{"compound": "PtAg5", "space_group": "C2/m", "method": "optPBE-vdW", "cell volume per atom [Å³/atom]": 17.5}
{"compound": "triiron nitride", "space_group": "P6_322", "system": "spins parallel", "method": "AM05", "largest single-site spin moment (m_max) [μ_B]": 1.917, "expt.": "Fe3N (P6322): ordered moment 2.2 μB (powder, for Fe, 4.2 K, time-of-flight neutron diffraction)"}
{"compound": "Na2TiF6", "space_group": "P-31m", "method": "PET-MAD-S 1.6 (machine-learned potential)", "remark": "without LO-TO splitting", "highest phonon wavenumber at q = 0 (without LO–TO splitting) [cm-1]": 586}
{"compound": "Ga3BP4", "space_group": "Amm2", "method": "HSEsol", "computed direct gap E_g,dir [eV]": 1.554, "directional harmonic mean hole mass ⟨1/m_h*⟩⁻¹ [mₑ]": 0.243}
{"compound": "Mg2SnHgSe4", "space_group": "C2/m", "method": "r2SCAN", "density ρ [g/cc]": 6.142, "average nearest-neighbor distance ⟨d_NN⟩ [Å]": 2.793, "lattice constant a [Å]": 13.51, "unit-cell edge length b [Å]": 4.022, "lattice constant c [Å]": 6.902, "lattice angle β of the conventional cell [degrees]": 99.70}
{"compound": "InSbF6", "space_group": "C2/m", "method": "PBEsol", "cell volume per atom [Å³/atom]": 18.0}
{"compound": "Sc3Ga2Al3P8", "space_group": "Cmm2", "system": "+1.6% biaxial strain in the (001) plane", "method": "r2SCAN", "computed direct gap E_g,dir [eV]": 1.256}
{"compound": "ordered WMn2Ge0.5Si0.5", "space_group": "P4/mmm", "method": "HSE06", "cell volume per atom [Å³/atom]": 12.1}
{"compound": "titanium monoselenide", "space_group": "Pnma", "system": "-2.4% biaxial strain in the (001) plane", "method": "SevenNet-0 (machine-learned potential)", "cell volume per atom [Å³/atom]": 17.2, "expt.": "unstrained TiSe (Pnma): volume 17.56 Å³/atom (diffraction)"}
{"compound": "tantalum monoxide", "space_group": "P4/nmm", "method": "PBEsol", "density of electronic states g(E) within roughly 0.2 eV on either side of the Fermi level [states/eV per atom]": 0.611, "mean Fermi velocity ⟨v_F⟩ [10⁵ m/s]": 4.020}
{"compound": "Ca2LuNi7P3", "space_group": "I-4m2", "method": "PBEsol", "bulk modulus [GPa]": 136}
{"compound": "InVF6", "space_group": "Fm-3m", "system": "on the lattice of LuVF6", "method": "v2-sregTM", "spin polarization near the Fermi level [%]": 100, "largest single-site spin moment (m_max) [μ_B]": 1.859}
{"compound": "AuPSe2", "space_group": "Pm", "method": "PBEsol+D3(BJ)", "computed energy band gap [eV]": 0.00}
{"compound": "ZnSnGePAs", "space_group": "P1", "system": "-1% biaxial strain in the (001) plane", "method": "PBEsol", "density of electronic states g(E) within roughly 0.2 eV on either side of the Fermi level [states/eV per atom]": 0.058, "elastic strain energy [meV per atom]": 1.784, "mean in-plane normal stress in the tension-positive convention [GPa]": -1.336}
{"compound": "CuCrTe2", "space_group": "R-3m", "system": "at 6 GPa", "method": "PBEsol+DMFT", "largest screened d-shell local moment in the paramagnetic phase [μ_B]": 2.750, "largest instantaneous d-electron local moment [μ_B]": 3.089}
{"compound": "CaBeAsH", "space_group": "P3m1", "method": "PBEsol", "formation enthalpy [eV/atom]": -0.76}